In the lab, La2O2S (P-3m1) at ambient pressure shows a volume of 19.70 Å³/atom (diffraction). With PET-OMat-S+D3(BJ) (machine-learned potential), we obtain for hexagonal lanthanum oxysulfide (at 4 GPa) a volume of 19 Å^3/atom.
Calculations on AlIr2Nb (#123) with PET-OMAD-S (machine-learned potential) yield a volume of 14 Å^3/atom.
Experiment gives unstrained AuIn2 (Fm-3m) a volume of 22.91 Å³/atom (diffraction). With PET-MAD-S 1.6 (machine-learned potential), we obtain for AuIn2 (#225) (-1% uniaxial strain along [110]) a volume of 24 Å^3/atom.
In experiments on unstrained BaF2 (Fm-3m), the volume is 19.86 Å³/atom (diffraction). Calculations on cubic BaF2 (Fm-3m) (-2% biaxial strain in the (111) plane) with RPBE yield a volume of 21 Å^3/atom.
In experiments on NaNCO (R3m), the volume is 13.93 Å³/atom (diffraction). With LDA, we obtain for NaNCO (R3m) a volume of 13 Å^3/atom.
Calculations on titanium diphosphide (#191) with r²SCAN yield a volume of 15 Å^3/atom.
In experiments on TaN (P-6m2) at ambient pressure, the volume is 10.78 Å³/atom (diffraction). Calculations on θ-tantalum nitride (at 3 GPa) with r²SCAN yield a volume of 11 Å^3/atom.
Calculations on titanium orthosilicate (#65) with r²SCAN yield a volume of 9 Å^3/atom.
With LDA, we obtain for gallium antimonide a volume of 28 Å^3/atom.
Calculations on AlB2-type niobium diboride (#191) (+1% uniaxial strain along [11-20]) with r²SCAN yield a volume of 9 Å^3/atom.
When LuVO4 (I41/amd) at ambient pressure is measured, the volume is 12.80 Å³/atom (298 K, diffraction). With PET-OMAD-S (machine-learned potential), we obtain for zircon-type LuVO4 (I41/amd) (at 6 GPa) a volume of 12 Å^3/atom.
With PET-OMat-S (machine-learned potential), we obtain for AlGa2NP2 (#119) a volume of 17 Å^3/atom.
With PET-MAD-S 1.6 (machine-learned potential), we obtain for Ca3Cl3Sb (#221) a volume of 30 Å^3/atom.
Measurements on Al2HgSe4 (I-4) find a volume of 24.99 Å³/atom (diffraction). Calculations on defect chalcopyrite Al2HgSe4 (#82) with PET-OMAD-S (machine-learned potential) yield a volume of 25 Å^3/atom.
Calculations on LaAuSn (P63mc) with r²SCAN yield a volume of 26 Å^3/atom.
With PW91, we obtain for Hg2S (Pn-3m) a volume of 39 Å^3/atom.
Experimentally, Pt2Si (I4/mmm) at ambient pressure has a volume of 15.49 Å³/atom (diffraction). Calculations on α-diplatinum silicide (at 4 GPa) with PBEsol yield a volume of 15 Å^3/atom.
With PBE, we obtain for InN3ScY (#156) a volume of 13 Å^3/atom.
With CHGNet 0.3.0 (machine-learned potential), we obtain for zinc-blende beryllium telluride a volume of 23 Å^3/atom.
Experimentally, unstrained TiRu (Pm-3m) has a volume of 14.47 Å³/atom (diffraction). With PBEsol, we obtain for B2 TiRu (Pm-3m) (-0.5% biaxial strain in the (001) plane) a volume of 14 Å^3/atom.
With PBEsol, we obtain for SiSn (#156) a volume of 27 Å^3/atom.
Experimentally, Ir3Nb (Pm-3m) has a volume of 14.75 Å³/atom (diffraction). Calculations on L12 Ir3Nb with optB88-vdW yield a volume of 15 Å^3/atom.
With PBEsol, we obtain for zinc-blende beryllium selenide (#216) a volume of 17 Å^3/atom.
As measured, GaP (F-43m) has a volume of 20.24 Å³/atom (diffraction). With PBEsol, we obtain for gallium phosphide a volume of 20 Å^3/atom.
Measurements on TiC (Fm-3m) find a volume of 10.13 Å³/atom (diffraction). With r²SCAN, we obtain for rock-salt titanium carbide a volume of 10 Å^3/atom.
Calculations on NbC2 (P6/mmm) with PET-MAD-S 1.6 (machine-learned potential) (remark: doubtful: it relaxed to a cell whose proportions differ from the given one's by over 8%) yield a volume of 9 Å^3/atom.
Calculations on CuAu-ordered GaInSb2 with LDA yield a volume of 30 Å^3/atom.
In experiments on Os (P63/mmc), the volume is 13.99 Å³/atom (diffraction). With r²SCAN, we obtain for hcp osmium a volume of 14 Å^3/atom.
With r²SCAN, we obtain for C2SiW (#156) a volume of 12 Å^3/atom.
With PET-MAD-S 1.6 (machine-learned potential), we obtain for AlB2N2P (#119) (-2.4% uniaxial strain along [100]) a volume of 9 Å^3/atom.
Experimentally, CaSi2 (P-3m1) has a volume of 22.25 Å³/atom (diffraction). With MACE-MPA-0 (machine-learned potential), we obtain for CaSi2 (Fm-3m) a volume of 26 Å^3/atom.
With GFN1-xTB (tight binding), we obtain for Al2AsGaP2 (#156) a volume of 22 Å^3/atom.